| crystal | space group | system | method | remark | result | experimental value |
|---|---|---|---|---|---|---|
| Cu2GeSiAs4 | I-42m, #121 | - | PET-MAD-S 1.6 (machine-learned potential) | - | elastic tensor component C44 52.95 GPa; Poisson's ratio (Hill) 0.309; v_L (polycrystal) 4.778 km/s; polycrystalline transverse sound velocity 2.510 km/s; Θ_D (elastic) 304.2 K | - |
| TiNbCN | P2_1/m, #11 | - | r2SCAN+D3(BJ)-ATM | - | density of electronic states g(E) within roughly 0.2 eV on either side of the Fermi level 0.315 states/eV per atom | - |
| CaMg2Sb2 | P-3m1, #164 | +3% biaxial strain in the (0001) plane | DFT-PBEsol | - | a-axis lattice constant 4.782 Å; lattice constant c 7.314 Å; density 3.808 g/cm³; ⟨d_NN⟩ 2.974 Å; minimum first-shell distance around Sb 2.899 Å; longest Sb–neighbour distance in the first coordination sphere 3.274 Å | unstrained CaMg2Sb2 (Al2CaSi2 type, P-3m1): density 3.95 g/cm³ (direct density measurement); unstrained CaMg2Sb2 (P-3m1): a = 4.66, c = 7.58 Å (diffraction) |
| BaAgZn2Ga | Imm2, #44 | at 1 GPa | vdW-DF2 | - | cell volume per atom 25.6 Å^3/atom | - |
| Na3VH6 | R-3 | on the lattice of Na3CrH6 | DFT (LDA) | - | density of electronic states g(E) within roughly 0.2 eV on either side of the Fermi level 0.687 states/eV per atom; spin polarization near the Fermi level 100 %; highest spin moment of any atom 1.658 Bohr magnetons | - |
| HfZrSe2Te2 | P-3m1, #164 | - | HSE06+D3(BJ) | - | cell volume per atom 25.7 Å^3/atom | - |
| SrLaAgSn | F-43m, #216 | - | MACE-MPA-0 (machine-learned potential) | without LO-TO splitting | maximum zone-center phonon frequency (no LO-TO splitting) 120 cm⁻¹ | - |
| Ni2Ga2Pb | P-3m1, #164 | - | DFT-PBEsol | - | compression modulus 109 GPa | - |
| RuNi2Al3 | P-3m1, #164 | - | DFT-PBEsol | without LO-TO splitting | maximum zone-center phonon frequency (no LO-TO splitting) 369 cm⁻¹ | - |
| MgCd3OTe3 | Pm, #6 | - | DFT (r2SCAN) | - | average distance from the O site to its 4 nearest neighbors 2.305 Å | - |
| Zr2W2C3 | Imm2, #44 | - | vdW-DF2 | - | density of electronic states g(E) within roughly 0.2 eV on either side of the Fermi level 0.460 states/eV per atom | - |
| stannite Cu2CdSnSe4 | I-42m | - | HSEsol | - | calculated band-gap energy 0.66 eV | band gap 0.96 eV (tetragonal) |